| Crystal | Symmetry | Case | Functional | Remark | Result | measured |
|---|---|---|---|---|---|---|
| SnGa4Se7 | Pc | +0.5% uniaxial strain along [001] | r²SCAN | - | atomic volume 27.2 Å3/atom | unstrained SnGa4Se7 (Pc): volume = 26.25 Å³/atom (293 K, diffraction) |
| lead bromide (PbBr2) | - | 2D sheet | optB88-vdW | - | effective mass of electrons 0.37 m_e | - |
| TiCd | R-3m | - | SCAN | doubtful: it includes the strain energy of another functional's geometry | E − E(P4/nmm) 161.4 meV/atom | - |
| RuPdSi4 | R-3m | - | PET-OMat-S (machine-learned potential) | - | K0 146 GPa | - |
| niobium arsenide (NbAs) | I41md | - | LDA | - | atomic volume 16.9 Å3/atom | volume = 17.39 Å³/atom (diffraction) |
| trigonal barium disilicide | - | - | PBEsol | - | C13 35.10 GPa; C33 75.90 GPa; C44 52.35 GPa; VRH Poisson's ratio 0.227; polycrystalline P-wave velocity 4.982 km/s; transverse sound velocity vt of the polycrystalline aggregate 2.961 km/s | BaSi2 (Pnma): longitudinal speed of sound = 4.1 km/s (measured sound velocity) |
| Fe3Pt2 | I4/mmm | - | TPSS | - | near-Fermi-level density of states (DOS, window half-width ≈ 0.2 eV) 0.822 states/eV per atom; electron spin polarization in an energy window around EF -21.63 %; largest single-site spin moment (m_max) 2.759 μ_B | - |
| η-Hf3N2 | R-3m | ε_biax = +1% in the (0001) plane | r²SCAN | - | near-Fermi-level density of states (DOS, window half-width ≈ 0.2 eV) 0.249 states/eV per atom; strain energy 3.717 meV/atom; direction-averaged in-plane stress σip (positive for tension) 4.391 GPa | - |
| GeSi2N4 | R3m | - | HSE06@PBE | - | calculated band gap Eg 3.86 eV | - |
| HfZrTi2Mo2N6 | Pm | - | PET-OMAD-S (machine-learned potential) | - | atomic volume 10.3 Å3/atom | - |
| rhombohedral cesium germanium bromide | - | ε_biax = +2% in the (0001) plane | PBEsol | doubtful | mean electronic dielectric constant ε∞ 4.028; long-wavelength index of refraction (isotropic average) 2.007 | - |
| NbWS3Se | P3m1 | - | PBE+D3(BJ) | - | K0 59 GPa | - |
| Ba3B2As4 | P212121 | ε_biax = +1% in the (010) plane | HSE06@PBE | - | calculated band gap Eg 2.01 eV | - |
| Au4PbSiP2Sb2 | Amm2 | - | rSCAN | - | near-Fermi-level density of states (DOS, window half-width ≈ 0.2 eV) 0.316 states/eV per atom | - |
| rock-salt cesium chloride | - | -2% [110] uniaxial strain | GW (G₀W₀@PBE) | - | calculated lowest direct bandgap 7.611 eV | unstrained CsCl (Pm-3m): band gap = 8.2 eV |
| PtIrNi2Si4 | Pm | - | LDA | doubtful: it includes the strain energy of another functional's geometry | ΔEf -0.67 eV atom⁻¹ | - |
| GaInBN3 | P3m1 | - | GW (G₀W₀@PBEsol) | - | calculated band gap Eg 1.60 eV | - |
| WMoS2Se2 | P3m1 | at 1.5 GPa | PET-MAD-S 1.6+D3(BJ) (machine-learned potential) | - | atomic volume 18.6 Å3/atom | - |
| FePdB2 | Pmc21 | - | SevenNet-l3i5 (machine-learned potential) | doubtful: it relaxed to a cell whose proportions differ from the given one's by over 8% | atomic volume 9.7 Å3/atom | - |
| LiNbO3 | Pm-3m | - | PBE0 | - | calculated lowest direct bandgap 4.659 eV | LiNbO3 (R3c): smallest direct gap = 3.9 eV (single crystal, 298 K, direct transition) |
| NbSiC2 | P3m1 | ε_biax = +1% in the (0001) plane | PBE | doubtful: the average over energy may be far from the value at the Fermi level itself, and can even change the other way | near-Fermi-level density of states (DOS, window half-width ≈ 0.4 eV) 0.318 states/eV per atom | - |
| aluminum tantalate (AlTaO4) | I41/amd | - | HSE06@PBE | - | calculated band gap Eg 5.85 eV | - |
| Pt2Al3 | P-3m1 | pressurized to 5 GPa | MEAM (force field) | - | atomic volume 15.8 Å3/atom | - |
| ZrTi2N3 | P-3m1 | P-3m1 order with 17% unlike pairs | PBEsol | - | near-Fermi-level density of states (DOS, window half-width ≈ 0.4 eV) 0.372 states/eV per atom; energy measured from that of the P-3m1 ordering with an unlike-pair fraction of 33% 1.225 meV/atom | - |